lead strontium tin oxide PbSrSn2O6 in P4/mmm, No. 123 / DFT (PBEsol) / C33: 299.8 GPa / C44: 81.06 GPa / polycrystalline Poisson's ratio ν (Hill average): 0.263 / isotropic aggregate V_P: 6.010 km/s / S-wave velocity of the polycrystalline material: 3.408 km/s / Debye temperature Θ_D from the average sound velocity: 474.0 K
C2 Si5 Sn1 in Cm, No. 8, -3% biaxial strain in the (001) plane / r2SCAN meta-GGA / a: 11.69 Å / unit-cell parameter b: 3.449 Å / c-axis lattice parameter: 6.301 Å / crystallographic density D_x: 3.743 g cm⁻³ / mean nearest-neighbour distance: 2.018 Å / shortest Si–neighbor distance in the first coordination shell: 1.867 Å
In2GaAlO6 in R3, +2.4% uniaxial strain along [1-100], other dimensions held / DFT (PBE) / energy relative to the unstrained structure: 5.655 meV per atom / σ_uniaxial (tensile > 0): 7.086 GPa
Hf3AuZn2 intermetallic in P-3m1, No. 164, +2% uniaxial strain along [0001] / DFT (PBEsol) / electronic DOS in a window of about ±0.2 eV centered on the Fermi energy: 0.913 states/eV per atom / energy relative to the unstrained structure: 2.447 meV per atom / σ_uniaxial (tensile > 0): 2.216 GPa
LT-TiPtGe, +1.6% uniaxial strain along [001] / r²SCANh / theoretical electronic band gap: 1.58 eV
magnesium cadmium tin oxide Mg4CdSnO6 in P-3m1, No. 164 / DFT (PBE) / CBM effective mass: 0.90 mₑ
Hg1 Mg2 Se1 Te2 in I-4m2, No. 119 / PET-MAD-S 1.6 (machine-learned potential) (remark: without LO-TO splitting) / highest-frequency Γ mode without LO–TO splitting: 289 1/cm
PtAg3 intermetallic in Pm-3m, No. 221, +2.25% biaxial strain in the (001) plane, other dimensions held / DFT (PBEsol) (remark: without LO-TO splitting) / highest-frequency Γ mode without LO–TO splitting: 169 1/cm
As1 Cd1 I1 Zn1 in R3m, No. 160 / DFT (PBEsol) (remark: without LO-TO splitting) / highest-frequency Γ mode without LO–TO splitting: 255 1/cm
zirconium tin selenide ZrSnSe4, nanosheet / rev-vdW-DF2 / WF: 6.07 eV
δ-WN in P-6m2 / DFT (PBE) / C13: 252.2 GPa / C33: 699.9 GPa / C44: 110.9 GPa
RuRhCo2 in Cm / DFT (PBE) / ΔH_f: 0.10 eV per atom
LuTaO4 (lutetium tantalate) in P-4m2, No. 115 / DFT (PBEsol) (remark: doubtful) / CBM effective mass: 0.64 mₑ
copper manganese oxide CuMnO2 in P-1, No. 2, +1.5% biaxial strain in the (001) plane / DFT (PBEsol) / a: 2.888 Å / unit-cell parameter b: 3.130 Å / c-axis lattice parameter: 5.824 Å / crystallographic density D_x: 5.478 g cm⁻³ / mean nearest-neighbour distance: 1.844 Å / shortest Mn–neighbor distance in the first coordination shell: 1.914 Å; vs experimental value: CuMnO2 (triclinic distorted delafossite, C-1 setting, P-1): a = 5.575, b = 2.88, c = 5.893 Å (2 K, neutron powder diffraction, on the paper's own axes); unstrained CuMnO2 (crednerite, C2/m): density = 5.46 g/cm³ (calculated from X-ray cell)
Cd2InVO6 in C2/m, +2% uniaxial strain along [001], other dimensions held / DFT (PBEsol) / energy relative to the unstrained structure: 4.500 meV per atom / σ_uniaxial (tensile > 0): 6.397 GPa
tungsten molybdenum nitride WMo2N3 in P-6m2, No. 187 / SevenNet-l3i5 (machine-learned potential) / mean atomic volume: 10.3 Å³/atom
Cu2 In2 S1 Se3 in C2, No. 5, -0.8% uniaxial strain along [010] / WC / mean atomic volume: 23.8 Å³/atom
Al3 B5 N8 in C2, No. 5 / DFT (PBE) / a: 11.45 Å / unit-cell parameter b: 4.664 Å / c-axis lattice parameter: 5.467 Å / crystallographic density D_x: 2.863 g cm⁻³ / mean nearest-neighbour distance: 1.539 Å / β (conventional cell): 100.9 degrees
WZ indium arsenide / MACE-MPA-0 (machine-learned potential) / lowest zone-centre optic mode frequency (negative when imaginary): 46.90 1/cm
Pt4SSe4Te3 in P3m1 / r2SCAN meta-GGA (remark: doubtful: the average over energy may be far from the value at the Fermi level itself, and can even change the other way) / electronic DOS in a window of about ±0.4 eV centered on the Fermi energy: 0.289 states/eV per atom
CdSb-type zinc monoarsenide, -1.2% uniaxial strain along [010] / DFT (PBE) / mean atomic volume: 19.9 Å³/atom; vs experimental value: unstrained ZnAs (Pbca): volume = 19.49 Å³/atom (300 K, diffraction)
TaWPt2Te8 in P2/m / r2SCAN meta-GGA (remark: doubtful: it relaxed to a cell whose proportions differ from the given one's by over 8%) / electronic DOS in a window of about ±0.4 eV centered on the Fermi energy: 0.527 states/eV per atom
C1 N1 Ti2 in R-3m, No. 166 / RPBE / electronic DOS in a window of about ±0.2 eV centered on the Fermi energy: 0.326 states/eV per atom / avg. Fermi velocity v_F: 6.073 10⁵ m/s
MgCdTe2 in R3m, -3% biaxial strain in the (0001) plane, other dimensions held / HSE06@PBE / theoretical direct gap E_g,dir: 2.286 eV
gallium aluminum antimonide Ga3Al2Sb5 in R3m, No. 160 / PBE0 / theoretical direct gap E_g,dir: 1.288 eV; vs experimental value: Al0.4Ga0.6Sb (alloy, F-43m): band gap = 1.16 eV (300 K, cast ingot, p-type 8.6e17 to 2.8e18 cm-3, optical)
Ge5 Si4 Sn1 in I-4, No. 82, +1.6% uniaxial strain along [001], other dimensions held / PET-OMat-S (machine-learned potential) / energy relative to the unstrained structure: 1.992 meV per atom / σ_uniaxial (tensile > 0): 1.723 GPa
Ge1 In2 O7 Si1 in Cm, No. 8, -2.25% biaxial strain in the (001) plane / PET-MAD-S 1.6+D3(BJ) (machine-learned potential) / mean atomic volume: 12.1 Å³/atom
MnS (manganese sulfide) in P6_3/mmc, No. 194, at 2 GPa / DFT (PBEsol) / net magnetic moment μ: 0.98 Bohr magnetons per atom
Ni3S2 in R32 / DFT-LDA / mean atomic volume: 12.4 Å³/atom; vs experimental value: volume = 13.60 Å³/atom (diffraction)
Mg8 S4 Se3 Te1 in P3m1, No. 156, +2.25% biaxial strain in the (0001) plane / DFT-LDA / m_h* (harmonic average over directions): 0.466 mₑ
Mo3WTe8 in Imm2, -1% biaxial strain in the (010) plane / r²SCAN+rVV10 / m_h* (harmonic average over directions): 0.649 mₑ / energy relative to the unstrained structure: 2.682 meV per atom / mean in-plane stress σ_∥ (positive = tensile): -1.604 GPa
MgY4ScOs2 intermetallic in R-3m, No. 166 / DFT (PBE) / a: 5.010 Å / c-axis lattice parameter: 24.75 Å / crystallographic density D_x: 7.456 g cm⁻³ / mean nearest-neighbour distance: 3.048 Å